{"formula": "TiPS3", "sg": "R-3, no. 148", "case": "freestanding sheet, 3 layers", "xc": "optB86b-vdW", "remark": "doubtful: it includes the strain energy of another functional's geometry", "cleavage energy [J/m²]": 0.4}
{"formula": "CuPt-ordered GaP0.5As0.5", "sg": "R3m, no. 160", "case": "Ge atom occupying a Ga lattice site (Ge_Ga) (next to 3 As and 1 P), 1 in 14", "xc": "PBE", "substitution energy E_sub [eV]": 1.4}
{"formula": "TiIrO4", "sg": "Cmmm, no. 65", "case": "(010) surface plane, 9.8 Å film", "xc": "LDA", "vacuum work function [eV]": 6.3}
{"formula": "TaB2", "sg": "Cmmm, no. 65", "xc": "revPBE", "density of electronic states g(E) within roughly 0.4 eV on either side of the Fermi level [states/eV per atom]": 0.332}
{"formula": "hexagonal TaSi2", "case": "(0001) surface plane, 4.4 Å film", "xc": "SevenNet-l3i5 (machine-learned potential)", "surface energy γ [J/m²]": 1.6}
{"formula": "GeSn3Si2N8", "sg": "Pm", "xc": "PET-OMat-S (machine-learned potential)", "compression modulus [GPa]": 144}
{"formula": "wurtzite BeO", "case": "under +2.4% of biaxial strain in the (0001) plane", "observed": "unstrained BeO (wurtzite, P63mc): band gap 10.6 eV", "xc": "B3LYP", "calculated width of the largest electronic gap close to E_F [eV]": 9.308, "calculated energy gap between occupied and unoccupied states [eV]": 9.308}
{"formula": "Cs2SiF6", "sg": "Fm-3m, no. 225", "case": "(110) surface plane, 12.5 Å film", "xc": "optB88-vdW", "ionization potential [eV]": 8.2}
{"formula": "ordered Hf0.8Zr0.2N", "sg": "I4/m, no. 87", "case": "Cl atom occupying a N lattice site (Cl_N) (next to 5 Hf and 1 Zr), 20% Cl", "xc": "PBEsol", "density of electronic states g(E) within roughly 0.4 eV on either side of the Fermi level [states/eV per atom]": 0.339}
{"formula": "Zn2NCl", "sg": "R3m, no. 160", "case": "freestanding sheet, 2 layers", "observed": "bulk Zn2NCl (Pna21): band gap 3.21 eV", "xc": "HSE06", "calculated direct gap E_g,dir [eV]": 0.840}
{"formula": "LiSbSe2", "case": "freestanding sheet", "xc": "PBEsol", "CBM depth below vacuum [eV]": 4.4}
{"formula": "Mg3Al2O6", "sg": "R3m, no. 160", "xc": "PBE", "remark": "doubtful: it includes the strain energy of another functional's geometry", "formation energy per atom [eV atom⁻¹]": -2.7}
{"formula": "ordered W0.25Mo0.75", "sg": "Immm, no. 71", "xc": "PBEsol", "a-axis lattice constant [Å]": 3.131, "cell length b [Å]": 4.438, "cell parameter along the c axis [Å]": 8.870, "mass density [g cm⁻³]": 12.71, "average nearest-neighbour interatomic distance [Å]": 2.714, "smallest interatomic separation [Å]": 2.714}
{"formula": "CoCu", "sg": "P63/mmc", "case": "(10-10) surface, 6.4 Å film", "xc": "RPBE", "density of electronic states g(E) within roughly 0.2 eV on either side of the Fermi level [states/eV per atom]": 0.883, "spin polarisation in the vicinity of the Fermi level [%]": -66.47, "largest atomic spin magnetic moment [μ_B]": 1.692}
{"formula": "ordered W0.5Mo0.5N", "sg": "Imm2, no. 44", "case": "(100) surface plane, 7.1 Å film", "xc": "PBEsol", "density of electronic states g(E) within roughly 0.2 eV on either side of the Fermi level [states/eV per atom]": 0.652}
{"formula": "rutile VO2", "case": "(100) surface plane, 9.1 Å film", "xc": "LDA", "density of electronic states g(E) within roughly 0.2 eV on either side of the Fermi level [states/eV per atom]": 0.647}
{"formula": "β-tin Si", "sg": "I4_1/amd, no. 141", "case": "(001) surface plane, 4.6 Å film", "observed": "bulk Si (diamond, Fd-3m): band gap 1.17 eV", "xc": "SCC-DFTB (tight binding)", "remark": "doubtful", "calculated electronic band gap [eV]": 0.0}
{"formula": "ordered Hf0.5Ti0.5O2", "sg": "P2_1, no. 4", "case": "neutral O-site vacancy (V_O) (site 1 of 4), 24-atom cell", "observed": "Hf0.5Ti0.5O2 (orthorhombic, Pbcn): optical gap 3.42 eV (film, annealed, indirect allowed transition, XPS Hf:Ti 0.38:0.62, optical absorption)", "xc": "PBEsol", "calculated width of the largest electronic gap close to E_F [eV]": 2.319, "calculated energy gap between occupied and unoccupied states [eV]": 0.306}
{"formula": "Ru2P", "sg": "Fm-3m, no. 225", "xc": "PBEsol", "density of electronic states g(E) within roughly 0.2 eV on either side of the Fermi level [states/eV per atom]": 1.236, "⟨v_F⟩ [10⁵ m/s]": 4.994}
{"formula": "Y2O2Se", "sg": "I4/mmm, no. 139", "xc": "MACE-MPA-0 (machine-learned potential)", "maximum phonon frequency at Γ (simulation cell) [cm-1]": 571.2}
{"formula": "ordered Zr0.75Ti0.25Si", "sg": "Pm, no. 6", "case": "Al atom occupying a Si lattice site (Al_Si) (site 2 of 4), 1 in 16", "xc": "r2SCAN", "density of electronic states g(E) within roughly 0.4 eV on either side of the Fermi level [states/eV per atom]": 0.334}
{"formula": "Al3GaO6", "sg": "R3", "case": "Sn substituting for Al (site 2 of 3), 16.7% Sn", "observed": "Al3GaO6 (alloy, R-3c): band gap 7.88 eV (film, XPS energy-loss onset)", "xc": "LAK", "calculated width of the largest electronic gap close to E_F [eV]": 3.211, "calculated energy gap between occupied and unoccupied states [eV]": 0.000}
{"formula": "ZnTe", "sg": "F-43m, no. 216", "observed": "electron mass 0.124 m_e (conduction band edge)", "xc": "PBE", "m_e* [m₀]": 0.08}
{"formula": "ordered GeS0.5Se1.5", "sg": "C2, no. 5", "case": "under +2% of biaxial strain in the (100) plane ({001} on the underlying tetragonal axes)", "xc": "HSE06@PBE", "calculated width of the largest electronic gap close to E_F [eV]": 2.663, "calculated energy gap between occupied and unoccupied states [eV]": 2.663}